Relaxed structures from a DFT study of Ba on Sc's site in Sc2O3 (Ia-3)

They can include metastable forms and reference structures, such as a clean host or a free molecule. Learned potentials proposed many of the starting structures, and made any amorphous part.

A periodic cell (BaO48Sc31, charge +2, atomic moments summing to 0.9 μB), relaxed in r2SCAN with forces of up to 0.33 eV/Å left:
80
Lattice="0 0 -9.8336 0 9.8336 0 9.8336 0 0" pbc="T T T"
Sc 4.927 9.83 -9.798
O 3.675 1.443 -9.075
O 6.334 3.66 -8.937
O 1.385 6.194 -8.914
O 8.384 8.534 -8.916
O 8.942 1.377 -8.607
O 0.946 3.547 -8.619
O 5.854 6.341 -8.582
O 3.924 8.432 -8.575
O 1.077 8.745 -8.609
O 3.64 4.035 -8.493
O 8.529 5.826 -8.484
O 6.249 0.973 -8.446
Sc 4.963 2.517 -7.82
Sc 9.739 7.285 -7.678
Sc 7.75 0.001 -7.414
Sc 2.12 4.901 -7.429
Sc 6.967 4.976 -7.425
Ba 2.411 0.213 -7.281
Sc 9.621 2.711 -7.185
Sc 4.918 7.448 -7.052
O 8.49 4.089 -6.328
O 3.618 5.843 -6.34
O 6.241 8.96 -6.328
O 5.853 3.543 -6.231
O 0.934 6.213 -6.237
O 8.84 8.472 -6.189
O 4.012 1.617 -6.102
O 1.332 3.391 -5.968
O 8.584 1.371 -5.933
O 6.294 6.237 -5.893
O 3.769 8.454 -5.698
O 1.417 8.985 -5.239
Sc 2.51 7.019 -5.006
Sc 7.362 2.848 -4.926
Sc 0.009 4.91 -4.903
Sc 4.935 4.976 -4.944
Sc 7.341 7.705 -4.941
Sc 4.982 9.832 -4.904
Sc 9.542 0.074 -4.722
Sc 2.529 2.256 -4.726
O 6.404 1.303 -3.995
O 3.536 3.71 -3.966
O 8.449 6.179 -4.012
O 1.507 8.582 -3.827
O 0.956 1.404 -3.66
O 8.897 3.514 -3.659
O 3.99 6.326 -3.653
O 6.221 4.001 -3.569
O 1.297 5.881 -3.574
O 5.877 8.462 -3.633
O 3.687 1.019 -3.476
O 8.51 8.818 -3.446
Sc 4.99 2.5 -2.779
Sc 9.806 7.302 -2.796
Sc 7.714 4.92 -2.478
Sc 2.821 4.989 -2.469
Sc 2.194 0.118 -2.353
Sc 6.977 9.832 -2.435
Sc 9.832 2.5 -2.121
Sc 4.916 7.403 -2.142
O 8.53 0.968 -1.478
O 1.295 4.009 -1.462
O 6.205 5.875 -1.443
O 0.971 8.455 -1.38
O 3.649 8.919 -1.39
O 5.877 1.407 -1.297
O 4.007 3.589 -1.34
O 8.893 6.319 -1.312
O 8.448 3.642 -0.972
O 3.532 6.23 -0.969
O 1.364 1.312 -0.904
O 6.307 8.55 -0.949
Sc 2.505 2.873 -0.073
Sc 0.018 4.942 -0.058
Sc 9.721 9.803 -0.143
Sc 7.374 2.127 -0.041
Sc 4.929 4.961 -0.039
Sc 7.346 7.025 -0.035
Sc 2.478 7.701 -0.042

A periodic cell (BaO48Sc31, charge +1), relaxed in r2SCAN with forces of up to 0.37 eV/Å left:
80
Lattice="0 0 -9.8336 0 9.8336 0 9.8336 0 0" pbc="T T T"
Sc 2.543 2.946 -9.823
Sc 9.804 4.927 -9.791
Sc 4.962 4.955 -9.828
Sc 7.412 7.092 -9.773
Sc 2.526 7.603 -9.755
Sc 4.909 9.822 -9.828
Ba 0.356 0.345 -9.715
O 3.274 1.226 -9.019
O 6.262 3.65 -8.87
O 1.397 6.102 -8.883
O 8.401 8.557 -8.745
O 0.938 3.418 -8.548
O 3.617 3.976 -8.457
O 5.873 6.317 -8.523
O 4.053 8.447 -8.511
O 6.077 0.95 -8.421
O 8.59 1.655 -8.37
O 8.535 5.829 -8.414
O 1.453 8.604 -8.169
Sc 4.903 2.481 -7.712
Sc 9.8 7.343 -7.669
Sc 7.669 0.05 -7.361
Sc 2.083 4.878 -7.353
Sc 7.017 4.916 -7.363
Sc 2.841 9.753 -7.3
Sc 4.95 7.365 -7.002
Sc 9.775 2.495 -6.938
O 8.519 4.003 -6.265
O 3.629 5.821 -6.33
O 6.225 8.885 -6.298
O 1.283 0.943 -6.227
O 3.991 1.388 -6.243
O 5.822 3.517 -6.2
O 0.923 6.257 -6.2
O 8.891 8.447 -6.141
O 1.381 3.623 -5.814
O 6.321 6.2 -5.823
O 3.581 8.515 -5.793
O 8.449 1.29 -5.741
Sc 2.552 2.132 -4.969
Sc 2.464 6.961 -4.968
Sc 4.989 0.002 -4.934
Sc 7.334 2.825 -4.901
Sc 4.919 4.93 -4.901
Sc 9.818 4.947 -4.909
Sc 7.378 7.725 -4.881
Sc 9.786 9.767 -4.93
O 1.373 8.483 -4.097
O 6.303 1.311 -3.963
O 3.527 3.634 -3.973
O 8.443 6.23 -3.952
O 3.668 0.909 -3.611
O 8.843 3.582 -3.647
O 3.971 6.327 -3.619
O 5.876 8.451 -3.619
O 1.051 1.487 -3.459
O 6.186 4.003 -3.503
O 1.289 5.829 -3.528
O 8.579 8.908 -3.458
Sc 4.904 2.455 -2.808
Sc 0.024 7.357 -2.769
Sc 2.372 9.467 -2.658
Sc 2.803 4.934 -2.454
Sc 7.037 0.042 -2.433
Sc 7.679 5.009 -2.449
Sc 9.644 2.676 -2.128
Sc 4.993 7.359 -2.104
O 1.502 1.365 -2.011
O 8.433 1.188 -1.508
O 1.264 3.987 -1.351
O 6.225 5.891 -1.357
O 1.216 8.259 -1.374
O 3.738 8.823 -1.381
O 5.765 1.391 -1.28
O 4.006 3.569 -1.294
O 8.902 6.363 -1.248
O 8.356 3.742 -0.923
O 3.566 6.176 -0.929
O 6.361 8.578 -0.921
Sc 7.275 2.166 -0.005

A periodic cell (BaO48Sc31, charge +1), relaxed in r2SCAN with forces of up to 0.13 eV/Å left:
80
Lattice="0 0 -9.8336 0 9.8336 0 9.8336 0 0" pbc="T T T"
Sc 4.889 4.959 -9.812
Sc 7.354 7.032 -9.775
Sc 2.503 7.633 -9.775
Sc 4.967 9.805 -9.827
Ba 0.157 0.248 -9.524
O 3.526 1.238 -8.907
O 6.202 3.657 -8.913
O 1.386 5.994 -8.869
O 0.398 3.047 -8.762
O 8.885 2.394 -8.56
O 8.288 8.437 -8.647
O 6.37 1.012 -8.485
O 3.494 3.902 -8.453
O 5.839 6.278 -8.506
O 4.093 8.431 -8.524
O 8.527 5.764 -8.446
O 1.474 8.508 -8.149
Sc 4.908 2.435 -7.735
Sc 9.791 7.256 -7.631
Sc 7.016 4.877 -7.369
Sc 2.196 4.982 -7.292
Sc 2.876 9.749 -7.328
Sc 7.596 9.724 -7.254
Sc 4.952 7.353 -6.994
Sc 9.803 2.518 -6.745
O 1.273 0.923 -6.408
O 3.656 5.863 -6.299
O 6.186 8.863 -6.252
O 4.015 1.354 -6.214
O 5.836 3.508 -6.208
O 8.529 4.05 -6.201
O 0.972 6.293 -6.141
O 8.877 8.389 -6.12
O 8.408 1.274 -5.905
O 1.432 3.655 -5.906
O 6.334 6.184 -5.827
O 3.576 8.521 -5.804
Sc 2.49 2.092 -4.954
Sc 7.349 2.823 -4.89
Sc 4.932 4.917 -4.9
Sc 0.006 4.971 -4.855
Sc 2.477 7.04 -4.883
Sc 0.014 9.796 -4.919
Sc 4.929 9.822 -4.873
Sc 7.39 7.698 -4.842
O 6.313 1.294 -3.985
O 3.505 3.63 -3.998
O 1.399 8.546 -4.014
O 8.474 6.233 -3.942
O 0.921 1.426 -3.77
O 8.899 3.559 -3.655
O 3.639 0.932 -3.569
O 4.002 6.314 -3.617
O 5.88 8.445 -3.599
O 6.198 3.982 -3.526
O 1.306 5.877 -3.486
O 8.578 8.917 -3.477
Sc 4.897 2.451 -2.854
Sc 0.043 7.418 -2.753
Sc 2.818 4.946 -2.46
Sc 7.689 4.981 -2.477
Sc 2.192 9.773 -2.494
Sc 7.061 0.035 -2.448
Sc 0.041 2.51 -2.209
Sc 4.951 7.391 -2.093
O 8.47 1.178 -1.518
O 6.184 5.86 -1.363
O 3.701 8.886 -1.366
O 1.65 1.419 -1.276
O 5.775 1.4 -1.317
O 4.032 3.555 -1.321
O 1.313 4.035 -1.342
O 8.87 6.386 -1.263
O 1.136 8.326 -1.299
O 8.391 3.745 -1.04
O 3.534 6.196 -0.936
O 6.378 8.565 -0.931
Sc 7.246 2.29 -0.185
Sc 2.583 2.774 -0.163
Sc 9.761 4.969 -0.081

A periodic cell (BaO96Sc63, charge +1, atomic moments summing to 1.7 μB), relaxed in r2SCAN:
160
Lattice="-9.8336 -9.8336 0 -9.8336 0 -9.8336 0 -9.8336 -9.8336" pbc="T T T"
Ba -19.361 -19.435 -19.419
O -11.337 -11.168 -18.551
O -13.818 -13.358 -18.385
O -16.04 -15.692 -18.301
Sc -12.675 -14.775 -17.219
Sc -12.04 -9.789 -17.172
Sc -14.765 -12.3 -16.874
Sc -9.906 -7.329 -16.81
O -8.581 -8.96 -16.278
O -16.051 -13.838 -16.175
O -15.69 -18.3 -16.062
O -13.844 -16.17 -16.062
O -13.488 -10.792 -16.135
O -10.806 -11.239 -15.979
O -18.288 -16.054 -15.698
O -13.367 -13.478 -15.698
O -11.228 -8.547 -15.606
Sc -12.324 -16.866 -14.769
Sc -14.762 -14.76 -14.766
Sc -17.214 -12.678 -14.794
Sc -9.848 -9.849 -14.755
Sc -7.382 -7.739 -14.777
Sc -9.847 -14.763 -14.746
Sc -12.312 -11.959 -14.735
O -13.361 -18.38 -13.817
O -16.165 -16.058 -13.842
O -11.238 -13.47 -13.813
O -8.443 -11.132 -13.823
O -13.368 -8.547 -13.816
O -10.804 -16.144 -13.489
O -15.691 -13.369 -13.483
O -13.813 -11.23 -13.47
O -8.893 -8.437 -13.504
O -10.781 -6.303 -13.453
O -13.481 -15.691 -13.373
O -18.375 -13.826 -13.377
O -8.555 -13.819 -13.36
O -6.216 -8.906 -13.383
O -11.126 -10.78 -13.343
Sc -14.771 -17.223 -12.659
Sc -9.842 -12.294 -12.642
Sc -16.866 -14.774 -12.324
Sc -11.971 -14.73 -12.299
Sc -12.639 -9.83 -12.304
Sc -7.735 -9.841 -12.31
Sc -2.792 -9.811 -12.277
Sc -11.954 -4.902 -12.296
Sc -9.897 -17.121 -12.01
Sc -14.702 -12.319 -11.978
Sc -9.84 -7.382 -11.964
Sc -4.922 -12.278 -11.949
O -11.169 -18.564 -11.318
O -15.953 -10.807 -11.262
O -8.559 -15.647 -11.236
O -13.464 -13.82 -11.227
O -18.503 -11.384 -11.211
O -6.228 -10.783 -11.247
O -11.132 -8.883 -11.238
O -8.561 -5.848 -11.24
O -10.785 -13.343 -11.122
O -8.91 -11.225 -11.128
O -4.042 -8.456 -11.141
O -13.823 -8.438 -11.131
O -5.874 -6.323 -11.14
O -10.777 -3.503 -11.112
O -11.258 -15.984 -10.786
O -16.122 -13.504 -10.805
O -6.316 -13.455 -10.777
O -13.332 -11.124 -10.787
O -3.526 -11.106 -10.773
O -8.458 -8.546 -10.798
O -11.236 -6.201 -10.777
Sc -7.312 -16.766 -9.889
Sc -17.091 -12.037 -9.89
Sc -14.737 -9.841 -9.86
Sc -2.54 -7.681 -9.867
Sc -9.875 -4.935 -9.866
Sc -9.857 -14.751 -9.837
Sc -12.297 -12.644 -9.829
Sc -7.395 -11.951 -9.846
Sc -9.845 -9.836 -9.846
Sc -4.955 -9.836 -9.846
Sc -12.304 -7.725 -9.846
Sc -7.397 -7.027 -9.85
Sc -4.923 -4.942 -9.839
Sc -12.301 -2.774 -9.822
O -16.272 -8.592 -8.953
O -8.453 -13.482 -8.9
O -11.241 -11.123 -8.892
O -6.374 -8.552 -8.9
O -13.377 -6.215 -8.91
O -3.577 -6.2 -8.905
O -8.412 -3.632 -8.868
O -8.903 -16.222 -8.588
O -13.823 -13.373 -8.552
O -15.626 -11.228 -8.56
O -5.886 -11.242 -8.554
O -10.789 -8.437 -8.554
O -8.915 -6.288 -8.553
O -6.234 -5.855 -8.456
O -11.151 -4.05 -8.462
O -11.136 -13.822 -8.44
O -8.57 -10.781 -8.445
O -13.495 -8.893 -8.448
O -3.738 -8.921 -8.446
O -1.267 -8.177 -8.374
O -8.376 -1.42 -8.122
Sc -9.847 -12.305 -7.734
Sc -14.769 -7.377 -7.75
Sc -4.958 -7.384 -7.738
Sc -9.997 -2.568 -7.604
Sc -7.747 -14.773 -7.391
Sc -7.048 -9.854 -7.385
Sc -11.958 -9.838 -7.387
Sc -2.828 -4.936 -7.382
Sc -16.768 -9.896 -7.311
Sc -7.722 -4.953 -7.338
Sc -9.856 -7.379 -7.03
Sc -4.893 -2.481 -7.018
O -13.451 -10.78 -6.312
O -8.565 -8.9 -6.296
O -11.144 -5.862 -6.315
O -1.316 -5.821 -6.274
O -6.212 -3.987 -6.312
O -8.909 -13.38 -6.226
O -10.777 -11.23 -6.207
O -5.866 -8.456 -6.226
O -3.995 -6.324 -6.211
O -8.924 -3.587 -6.181
O -6.317 -11.14 -5.864
O -11.241 -8.55 -5.862
O -8.454 -6.23 -5.851
O -3.52 -3.638 -5.856
O -6.262 -1.316 -5.821
Sc -12.291 -11.95 -4.906
Sc -9.868 -9.866 -4.94
Sc -4.911 -9.843 -4.944
Sc -7.343 -7.727 -4.949
Sc -2.474 -7.018 -4.897
Sc -4.916 -4.921 -4.919
Sc -0.011 -4.912 -4.906
Sc -7.388 -2.82 -4.923
Sc -4.891 -0.016 -4.896
O -8.463 -11.151 -4.074
O -6.314 -6.212 -3.989
O -1.395 -3.63 -3.972
O -6.181 -8.92 -3.586
O -8.87 -8.425 -3.631
O -5.861 -3.519 -3.638
O -3.964 -1.397 -3.627
O -11.108 -10.775 -3.509
O -3.639 -5.855 -3.516
Sc -9.813 -12.305 -2.803
Sc -4.925 -7.385 -2.823
Sc -7.605 -9.995 -2.595
Sc -7.019 -4.895 -2.478
O -8.115 -8.397 -1.396
O -3.63 -3.958 -1.403
O -5.819 -6.263 -1.317
Sc -4.898 -4.886 -0.022

A periodic cell (BaO96Sc63, charge +1), relaxed in r2SCAN with forces of up to 0.14 eV/Å left:
160
Lattice="-9.8336 -9.8336 0 -9.8336 0 -9.8336 0 -9.8336 -9.8336" pbc="T T T"
Ba -19.294 -19.341 -19.552
O -11.252 -11.124 -18.629
O -13.805 -13.346 -18.386
O -16.04 -15.676 -18.296
Sc -12.647 -14.751 -17.224
Sc -11.979 -9.802 -17.216
Sc -14.751 -12.304 -16.868
Sc -9.898 -7.338 -16.806
O -16.053 -13.845 -16.176
O -13.459 -10.793 -16.165
O -8.563 -8.902 -16.211
O -15.686 -18.287 -16.071
O -13.84 -16.156 -16.061
O -10.768 -11.233 -16.017
O -18.293 -16.034 -15.686
O -13.364 -13.476 -15.692
O -11.225 -8.548 -15.625
Sc -12.341 -16.864 -14.772
Sc -14.765 -14.756 -14.758
Sc -17.212 -12.711 -14.804
Sc -12.278 -11.942 -14.768
Sc -14.693 -9.848 -14.788
Sc -9.834 -9.847 -14.766
Sc -7.391 -7.737 -14.776
Sc -9.854 -4.919 -14.726
O -13.381 -18.372 -13.819
O -16.166 -16.044 -13.829
O -11.229 -13.451 -13.823
O -8.435 -11.138 -13.809
O -13.347 -8.552 -13.802
O -10.825 -16.111 -13.514
O -15.701 -13.354 -13.473
O -13.799 -11.242 -13.473
O -8.892 -8.443 -13.48
O -13.488 -15.681 -13.371
O -18.38 -13.837 -13.371
O -8.559 -13.835 -13.355
O -11.114 -10.774 -13.352
O -6.225 -8.905 -13.381
O -10.777 -6.312 -13.448
Sc -14.789 -17.218 -12.655
Sc -9.835 -12.285 -12.64
Sc -17.299 -10.218 -12.498
Sc -16.873 -14.77 -12.291
Sc -11.994 -14.676 -12.319
Sc -12.626 -9.845 -12.294
Sc -7.736 -9.841 -12.299
Sc -2.831 -9.806 -12.276
Sc -11.949 -4.924 -12.272
Sc -10.035 -17.004 -11.978
Sc -14.686 -12.342 -11.955
Sc -4.923 -12.281 -11.937
Sc -9.84 -7.392 -11.949
O -11.236 -18.504 -11.361
O -8.568 -15.694 -11.196
O -13.46 -13.824 -11.207
O -18.461 -11.421 -11.226
O -15.919 -10.839 -11.224
O -6.231 -10.791 -11.232
O -11.129 -8.902 -11.211
O -8.559 -5.877 -11.231
O -10.783 -13.331 -11.115
O -8.909 -11.23 -11.111
O -4.078 -8.462 -11.131
O -13.813 -8.444 -11.118
O -5.875 -6.327 -11.127
O -10.769 -3.526 -11.104
O -11.305 -15.934 -10.774
O -16.106 -13.507 -10.786
O -6.321 -13.466 -10.766
O -13.316 -11.131 -10.776
O -3.532 -11.107 -10.764
O -8.458 -8.564 -10.779
O -11.245 -6.225 -10.773
Sc -2.569 -7.686 -9.855
Sc -7.272 -16.707 -9.826
Sc -9.864 -14.73 -9.818
Sc -12.299 -12.648 -9.808
Sc -17.138 -12.07 -9.774
Sc -7.394 -11.951 -9.835
Sc -14.724 -9.854 -9.842
Sc -9.848 -9.838 -9.828
Sc -4.961 -9.846 -9.833
Sc -12.297 -7.727 -9.83
Sc -7.399 -7.049 -9.836
Sc -9.845 -4.951 -9.823
Sc -4.937 -4.942 -9.824
Sc -12.263 -2.76 -9.815
O -16.326 -8.586 -9.039
O -8.461 -13.479 -8.892
O -11.247 -11.13 -8.864
O -6.373 -8.571 -8.874
O -13.374 -6.206 -8.899
O -3.576 -6.203 -8.887
O -8.43 -3.741 -8.914
O -8.893 -16.212 -8.576
O -13.819 -13.382 -8.531
O -15.584 -11.219 -8.535
O -5.896 -11.247 -8.533
O -3.717 -8.925 -8.453
O -10.8 -8.456 -8.521
O -8.912 -6.37 -8.528
O -11.134 -13.824 -8.423
O -8.572 -10.777 -8.415
O -13.508 -8.886 -8.421
O -1.228 -8.182 -8.411
O -6.227 -5.877 -8.445
O -11.134 -4.013 -8.449
O -8.358 -1.247 -8.211
Sc -9.85 -12.305 -7.722
Sc -14.761 -7.371 -7.73
Sc -4.944 -7.39 -7.736
Sc -9.855 -2.499 -7.698
Sc -7.763 -14.767 -7.37
Sc -7.049 -9.866 -7.356
Sc -11.972 -9.841 -7.372
Sc -7.732 -4.956 -7.373
Sc -2.831 -4.943 -7.366
Sc -16.811 -9.904 -7.331
Sc -9.842 -7.4 -6.997
Sc -4.898 -2.48 -7.005
O -13.455 -10.786 -6.29
O -11.137 -5.88 -6.324
O -1.314 -5.828 -6.268
O -6.208 -3.998 -6.308
O -8.916 -13.384 -6.223
O -10.79 -11.243 -6.184
O -8.552 -8.913 -6.179
O -5.848 -8.46 -6.223
O -3.999 -6.329 -6.196
O -8.902 -3.567 -6.197
O -6.298 -11.148 -5.835
O -11.24 -8.567 -5.824
O -8.448 -6.238 -5.829
O -3.52 -3.644 -5.837
O -6.281 -1.313 -5.821
Sc -7.271 -7.712 -4.958
Sc -12.317 -11.963 -4.879
Sc -9.912 -9.922 -4.938
Sc -2.465 -7.025 -4.894
Sc -9.842 -4.903 -4.947
Sc -4.914 -4.921 -4.908
Sc -7.382 -2.827 -4.923
Sc -4.912 -0.007 -4.905
O -8.484 -11.188 -4.107
O -6.299 -6.218 -3.966
O -1.405 -3.638 -3.957
O -6.156 -8.941 -3.595
O -5.865 -3.532 -3.621
O -3.986 -1.395 -3.621
O -11.116 -10.78 -3.477
O -8.78 -8.374 -3.455
O -3.634 -5.865 -3.506
Sc -9.827 -12.337 -2.784
Sc -4.901 -7.395 -2.808
Sc -7.028 -4.903 -2.469
O -8.338 -8.48 -2.022
O -3.624 -3.955 -1.4
O -5.821 -6.272 -1.305
Sc -4.868 -4.873 -0.024

A periodic cell (BaO96Sc63, charge -1), relaxed in r2SCAN:
160
Lattice="-9.8336 -9.8336 0 -9.8336 0 -9.8336 0 -9.8336 -9.8336" pbc="T T T"
Ba -19.371 -19.371 -19.37
O -11.352 -11.171 -18.546
O -13.818 -13.36 -18.377
O -16.026 -15.677 -18.285
Sc -12.659 -14.768 -17.22
Sc -12.035 -9.794 -17.173
Sc -14.76 -12.302 -16.866
Sc -9.901 -7.314 -16.79
O -16.046 -13.83 -16.157
O -8.569 -8.897 -16.219
O -13.488 -10.783 -16.129
O -15.677 -18.285 -16.027
O -13.83 -16.157 -16.047
O -10.785 -11.236 -15.988
O -18.284 -16.026 -15.678
O -13.363 -13.471 -15.693
O -11.227 -8.545 -15.591
Sc -12.302 -16.865 -14.761
Sc -14.754 -14.755 -14.755
Sc -17.219 -12.659 -14.769
Sc -9.84 -9.847 -14.765
Sc -7.384 -7.734 -14.772
Sc -12.297 -11.948 -14.742
O -13.359 -18.376 -13.818
O -16.156 -16.047 -13.831
O -11.23 -13.465 -13.821
O -8.437 -11.135 -13.829
O -13.38 -8.546 -13.815
O -10.783 -16.128 -13.489
O -15.692 -13.363 -13.471
O -13.82 -11.23 -13.466
O -8.891 -8.443 -13.487
O -10.781 -6.305 -13.455
O -13.47 -15.692 -13.364
O -18.376 -13.818 -13.36
O -8.546 -13.815 -13.38
O -6.214 -8.902 -13.371
O -11.124 -10.779 -13.342
Sc -14.767 -17.219 -12.66
Sc -9.838 -12.3 -12.653
Sc -16.865 -14.76 -12.303
Sc -11.947 -14.741 -12.298
Sc -12.652 -9.839 -12.301
Sc -7.731 -9.847 -12.312
Sc -2.78 -9.806 -12.283
Sc -11.951 -4.905 -12.283
Sc -9.794 -17.172 -12.036
Sc -4.905 -12.283 -11.952
Sc -9.85 -7.389 -11.96
Sc -14.741 -12.297 -11.948
O -11.17 -18.545 -11.352
O -6.22 -10.789 -11.251
O -8.558 -5.879 -11.256
O -8.545 -15.59 -11.228
O -13.465 -13.82 -11.231
O -18.545 -11.351 -11.171
O -15.987 -10.785 -11.237
O -11.137 -8.902 -11.237
O -10.779 -13.341 -11.125
O -8.902 -11.236 -11.137
O -4.042 -8.456 -11.142
O -13.828 -8.438 -11.135
O -5.869 -6.319 -11.14
O -10.778 -3.517 -11.111
O -11.235 -15.988 -10.786
O -16.128 -13.488 -10.784
O -6.305 -13.454 -10.781
O -13.341 -11.125 -10.78
O -3.516 -11.111 -10.779
O -8.459 -8.564 -10.798
O -11.25 -6.221 -10.791
Sc -7.313 -16.79 -9.903
Sc -7.389 -11.959 -9.851
Sc -4.941 -9.845 -9.852
Sc -2.528 -7.665 -9.884
Sc -7.399 -7.043 -9.856
Sc -9.847 -14.764 -9.841
Sc -12.299 -12.652 -9.838
Sc -17.172 -12.035 -9.795
Sc -14.764 -9.84 -9.848
Sc -9.848 -9.848 -9.849
Sc -12.311 -7.732 -9.848
Sc -9.851 -4.941 -9.846
Sc -4.933 -4.929 -9.842
Sc -12.282 -2.781 -9.806
O -8.442 -13.486 -8.892
O -11.236 -11.137 -8.903
O -16.219 -8.569 -8.897
O -6.363 -8.563 -8.917
O -13.37 -6.215 -8.903
O -3.582 -6.2 -8.914
O -8.451 -3.738 -8.934
O -8.896 -16.219 -8.57
O -5.878 -11.255 -8.56
O -10.797 -8.46 -8.565
O -8.917 -6.364 -8.564
O -13.815 -13.38 -8.547
O -15.591 -11.227 -8.546
O -8.564 -10.797 -8.461
O -3.738 -8.934 -8.451
O -6.232 -5.873 -8.461
O -11.142 -4.042 -8.456
O -11.134 -13.828 -8.438
O -13.486 -8.892 -8.443
O -1.305 -8.124 -8.342
O -8.341 -1.306 -8.125
Sc -9.846 -12.311 -7.732
Sc -14.772 -7.385 -7.735
Sc -4.953 -7.396 -7.745
Sc -9.883 -2.529 -7.665
Sc -7.734 -14.771 -7.385
Sc -7.043 -9.854 -7.399
Sc -11.959 -9.85 -7.39
Sc -7.743 -4.954 -7.397
Sc -2.827 -4.942 -7.386
Sc -16.79 -9.902 -7.314
Sc -9.854 -7.399 -7.043
Sc -4.892 -2.477 -7.018
O -8.563 -8.917 -6.364
O -13.453 -10.781 -6.306
O -11.139 -5.869 -6.321
O -1.316 -5.809 -6.258
O -6.216 -3.994 -6.332
O -8.902 -13.37 -6.215
O -10.789 -11.25 -6.221
O -5.873 -8.46 -6.233
O -3.994 -6.332 -6.216
O -8.913 -3.582 -6.2
O -6.319 -11.14 -5.87
O -11.255 -8.559 -5.879
O -8.46 -6.233 -5.875
O -3.521 -3.646 -5.853
O -6.257 -1.316 -5.81
Sc -7.396 -7.744 -4.954
Sc -12.283 -11.951 -4.906
Sc -9.845 -9.852 -4.942
Sc -4.929 -9.842 -4.934
Sc -2.477 -7.017 -4.893
Sc -9.841 -4.933 -4.93
Sc -4.931 -4.931 -4.932
Sc -0.01 -4.896 -4.893
Sc -7.385 -2.827 -4.942
Sc -4.892 -0.011 -4.896
O -8.455 -11.142 -4.043
O -6.332 -6.216 -3.995
O -1.398 -3.63 -3.964
O -8.934 -8.451 -3.739
O -6.199 -8.913 -3.583
O -5.852 -3.522 -3.647
O -3.964 -1.398 -3.631
O -11.11 -10.778 -3.518
O -3.646 -5.853 -3.523
Sc -9.805 -12.282 -2.781
Sc -4.941 -7.385 -2.828
Sc -7.665 -9.883 -2.53
Sc -7.016 -4.892 -2.478
O -3.63 -3.964 -1.399
O -8.124 -8.341 -1.306
O -5.809 -6.258 -1.317
Sc -4.896 -4.892 -0.012
